DFT results

MACE-MPA-0 (machine-learned potential) gives Fe3N (space group No. 182) ((11-20)-plane biaxial strain: +1%) an energy relative to the unstrained cell of 1.793 meV/atom and a mean in-plane stress, positive in tension of 2.769 GPa.

SevenNet-l3i5 (machine-learned potential) predicts that CoAs (space group No. 62) ((001)-plane biaxial strain: +3%) has a volume of 13.7 Å³ per atom. Experiment gives unstrained CoAs (Pnma) a volume of 13.52 Å³/atom (diffraction).

PBE+D4 gives trigonal Te ((0001)-plane biaxial strain: -2%) a volume of 31.9 Å³ per atom. When unstrained Te (P3121) is measured, the volume is 33.99 Å³/atom (diffraction).

B3LYP gives ZrSi5N8 (space group No. 82) a computed smallest direct gap of 5.287 eV.

DFT-PBE predicts that Pt (space group No. 225) has a volume of 15.6 Å³ per atom. Measurements on it find a volume of 15.08 Å³/atom (diffraction).

DFT-PBE gives YSc6InN8 (space group Cmmm) (+4.5% biaxial strain in the (001) plane) a volume of 13.0 Å³ per atom.

DFT (r2SCAN) gives ordered Ta0.25Nb0.75P (space group No. 25) ((010)-plane biaxial strain: -1.2%) a computed band gap of 0.00 eV.

DFT-PBE predicts that HfTi2O6 (space group C222) (at 4 GPa) has a lattice constant a of 5.685 Å, a lattice constant b of 10.12 Å, a lattice constant c of 6.409 Å, a density of 3.335 g/cm³, a mean distance to the nearest neighbour of 1.813 Å and a shortest distance from Ti to its first shell of neighbours of 1.797 Å.

PET-OMat-S (machine-learned potential) gives CrMo6WN8 (space group No. 6) ((001)-plane biaxial strain: +1%) a volume of 10.0 Å³ per atom.

HSE06@PBE predicts that SnCdO3 (space group No. 12) ((100)-plane biaxial strain: +0.8%) has a computed band gap of 2.24 eV. In the lab, unstrained SnCdO3 (perovskite) shows a band gap of 3.0 eV.

rev-vdW-DF2 predicts that Cu3VTi2 (space group No. 156) (external pressure of 4 GPa) has a density of states within about 0.2 eV of the Fermi level of 0.849 states/eV per atom.

DFT-PBEsol predicts that Bi4Mn2CaSr (space group No. 99) (+1.2% [100] uniaxial strain) (remark: not the ground state) has a volume of 27.4 Å³ per atom.

DFT-PBEsol gives ordered Ga1.5Al0.5O3 (space group No. 8) (-2% [010] uniaxial strain) a hole mass (harmonic mean over directions) of 3.008 m_e, an energy relative to the unstrained cell of 3.872 meV/atom and a uniaxial stress, positive in tension of -6.062 GPa.

DFT (r2SCAN) gives zincblende ZnS ((111) in-plane biaxial strain of +1%, no out-of-plane cell relaxation) an energy relative to the unstrained cell of 2.035 meV/atom and a mean in-plane stress, positive in tension of 1.806 GPa.

DFT-PBEsol gives InAlO3 (space group P63/mmc) (-2% biaxial strain in the (0001) plane) a volume of 10.7 Å³ per atom.

GFN1-xTB (tight binding) gives AlIn6P5As2 (space group No. 160) ((0001)-plane biaxial strain: -1.5%) an energy relative to the unstrained cell of 4.086 meV/atom and a mean in-plane stress, positive in tension of -1.697 GPa.